Computed values

Calculations on Ta2V3W in R-3m with DFT-PBEsol yield an E_f of -0.1 eV per atom. Calculations on ZrMo₂ Laves phase with r2SCAN+rVV10 yield a mean atomic volume of 18 A^3/atom. When ZrMo2 (Fd-3m) is measured, the volume is 17.92 Å³/atom (diffraction). With r2SCAN+rVV10, we obtain for CuPbOS in P4/nmm (remark: doubtful: the average over energy may be far from the value at the Fermi level itself, and can even change the other way) an electronic density of states near the Fermi level (within about 0.2 eV) of 0.459 states/eV per atom. With DFT-r2SCAN, we obtain for ordered In₀.₄Al₀.₆As₀.₆Sb₀.₄ in Imm2, no. 44 ((001) plane strained biaxially by +1.5%, remaining dimensions unchanged) a hole effective mass (harmonic mean over directions) of 0.154 m_0, an E_strained − E_unstrained of 5.044 meV/atom and a mean in-plane normal stress in the tension-positive convention of 1.913 GPa. With DFT-r2SCAN, we obtain for V₂NbCu₃ in P4/mmm, no. 123 a C33 of 253.1 GPa, a C44 of 118.5 GPa, a VRH Poisson's ratio of 0.339, a polycrystalline longitudinal elastic wave velocity v_l of 5.732 km/s, a speed of sound (shear waves, polycrystal) of 2.827 km/s and a Debye temperature (elastic) of 400.0 K. Calculations on SrCu₂GeSb₂ in P3̄m1, no. 164 ((0001) plane strained biaxially by +2%, remaining dimensions unchanged) with DFT-r2SCAN yield an average distance from each atom to its closest neighbor of 2.871 Å, a d_min(Sr–first shell) of 3.391 Å and a maximum distance from Sr to its first-shell neighbors of 3.837 Å. Calculations on VNbTaO6 in P42nm (spins alternating (001) planes) with DFT-PBEsol yield a mean atomic volume of 11 A^3/atom. With DFT-PBEsol, we obtain for Hf₂RuPdP₂ in I4̄2d, no. 122 a hole effective mass (harmonic mean over directions) of 0.385 m_0. With DFT (LDA), we obtain for SrNiMnGe₂ in I4̄m2, no. 119 an electronic density of states near the Fermi level (within about 0.2 eV) of 0.876 states/eV per atom, a spin polarization around the Fermi energy of -2.56 % and a highest spin moment of any atom of 2.275 μ_B. Calculations on HfWV₂Si₄ in Pmm2, no. 25 with DFT-PBEsol yield a mean atomic volume of 14 A^3/atom. With r2SCAN-L, we obtain for Ta₆C₃N in R3, no. 146 (remark: doubtful: it includes the strain energy of another functional's geometry) an E_f of -0.7 eV per atom. With DFT-HSE06, we obtain for Pt4In in Imma a mean atomic volume of 16 A^3/atom.